Computed values

[DFT (LDA)] Sb2 Se5 Sn2 (Cm, no. 8), (010) slab, d_slab = 8.9 Å: E_vac − E_VBM = 4.9 eV
[DFT-r2SCAN] C1 N7 Ti8 (Cmmm, no. 65), phosphorus-on-nitrogen substitution (P_N) (site 1 of 3), dopant: P, 7.14%: electronic DOS in a window of about ±0.4 eV centered on the Fermi energy = 0.400 states/eV per atom
[LAK] Al1 In2 P3 (Imm2, no. 44), (010) slab, d_slab = 18.2 Å: electron affinity (EA) = 3.9 eV
[HSE06@PBE] stishovite (SiO2) (P42/mnm), (001) surface, 5.4 Å film: electron affinity (EA) = 3.1 eV [experiment: SiO2 (phase not stated): electron affinity 0.9 eV]
[SevenNet-l3i5+D3(BJ) (machine-learned potential)] Mg1 O2 Pb1 (P4/nmm, no. 129), (100) slab, d_slab = 8.0 Å: surface energy σ = 0.9 J m⁻²
[r2SCAN+SOC] Na (Fm-3m): cell volume per atom = 38 Å³/atom [experiment: Na (Im-3m): volume 39.49 Å³/atom (293 K, diffraction)]
[PBE+D3(BJ)] In1 Sb1 Te3 (R3m, no. 160), sheet, 1 monolayer: computed E_gap = 0.3 eV
[BLYP] Ca2 Hg1 Sn1 (I4/mmm, no. 139): cell volume per atom = 30 Å³/atom
[DFT (LDA)] C2 N1 Nb1 Zr2 (P-3m1, no. 164), molybdenum-on-niobium substitution (Mo_Nb), 1-in-4 replacement (remark: doubtful: it includes the strain energy of another functional's geometry): substitution energy = 1.3 eV
[DFT-PBEsol] trigonal Te (P3121, no. 152), (0001) slab, d_slab = 9.9 Å: E_vac − EF = 4.5 eV [experiment: Te (P3121): work function 4.95 eV]
[DFT-PBE] Al1 As2 In7 P6 (C2, no. 5): E_f = -0.3 eV atom⁻¹
[DFT-PBE] InAl3O6 (R3): hole effective mass mh* harmonically averaged over directions = 2.125 m_e
[DFT (LDA)] ε-Lu2S3, (0001) slab, d_slab = 9.0 Å: E_vac − E_VBM = 7.2 eV
[revPBE] Co3 Cu1 (I4/mmm, no. 139), (100) slab, d_slab = 3.5 Å: electronic DOS in a window of about ±0.2 eV centered on the Fermi energy = 1.194 states/eV per atom, spin polarisation in the vicinity of the Fermi level = -69.58 %, highest spin magnetic moment among all atomic sites = 1.793 μ_B
[HSE06@PBE] rutile GeO2 (P42/mnm, no. 136), (101) slab, d_slab = 7.3 Å: E_vac − E_VBM = 8.6 eV
[PET-MAD-S 1.6 (machine-learned potential)] N3 Nb1 Ta2 (Pmc21, no. 26), neutral interstitial hydrogen (H_i), 24-atom supercell, elemental reference states: defect formation enthalpy ΔHf = 0.3 eV